DFT results

SrGaGeH (P3m1, No. 156), -1% (10-10) biaxial strain; DFT (PBE); lowest optical phonon at the zone centre (negative if imaginary): 111.2 cm⁻¹
CaF2-type nickel disilicide, -1.5% (111) biaxial strain; CHGNet 0.3.0 (machine-learned potential); energy relative to the unstrained cell: -0.268 meV/atom; mean in-plane stress, positive in tension: -0.763 GPa
TaNbN2 (P-6m2, No. 187), [1-100] axis strained uniaxially by +1.2%; DFT (PBE); density of states within about 0.2 eV of the Fermi level: 0.067 states/eV per atom; energy relative to the unstrained cell: 2.645 meV/atom; uniaxial stress, positive in tension: 6.195 GPa
MgAl2TiO6 (R-3); DFT (PBEsol); theoretical band gap: 3.2 eV
PbAl2ZrO6 (I-42m, No. 121), at 5 GPa; DFT (PBEsol); volume: 10 Å³ per atom
TiNi2In (Fm-3m, No. 225), -0.75% (001) biaxial strain; LAK; density of states within about 0.2 eV of the Fermi level: 0.808 states/eV per atom; mean Fermi velocity: 2.971 10⁵ m/s
D023 hafnium trialuminide, at 2.5 GPa; LAK; density of states within about 0.2 eV of the Fermi level: 0.265 states/eV per atom
wurtzite indium mononitride, +1.5% (10-10) biaxial strain; GFN1-xTB (tight binding); energy relative to the unstrained cell: 3.061 meV/atom; mean in-plane stress, positive in tension: 1.851 GPa
Hg5SSe2Te2 (Imm2, No. 44); PET-OMAD-S+D3(BJ) (machine-learned potential); volume: 29 Å³ per atom
Li2AlGa2As (P3m1), +1.5% biaxial strain in the (10-10) plane; PET-OMat-S (machine-learned potential); volume: 19 Å³ per atom
MgNd2Cu2 (P4/mbm, No. 127), -1.6% (001) biaxial strain; DFT (PBEsol); lattice constant a: 7.441 Å; lattice constant c: 3.971 Å; density: 6.645 g/cm³; mean distance to the nearest neighbour: 2.788 Å; shortest distance from Nd to its first shell of neighbours: 2.941 Å; longest distance from Nd to its first shell of neighbours: 2.978 Å; vs observed: unstrained MgNd2Cu2 (P4/mbm): a = 7.783, c = 3.84 Å (diffraction)
B2NP (R3m); r2SCAN meta-GGA; hole mass (harmonic mean over directions): 0.290 m_e
TiIrCoNi (Pmmm); SevenNet-l3i5 (machine-learned potential); volume: 13 Å³ per atom
6H-cadmium diiodide (P-3m1, No. 164), +3% (0001) biaxial strain; DFT-LDA; theoretical band gap: 1.9 eV; vs observed: unstrained CdI2 (phase not stated): band gap = 3.1 eV (bulk)
YReIr2Si2 (Cmmm, No. 65); DFT-LDA (remark: doubtful); density of states within about 0.2 eV of the Fermi level: 0.755 states/eV per atom
LiPSe2 (P4/mmm); WC; mean Fermi velocity: 4.137 10⁵ m/s; shear modulus (Hill average): 40.20 GPa; Young's modulus (Hill average): 101.3 GPa; energy relative to the Cc structure: 124.0 meV/atom; Poisson's ratio (Hill average): 0.259; longitudinal speed of sound in a polycrystal: 5.264 km/s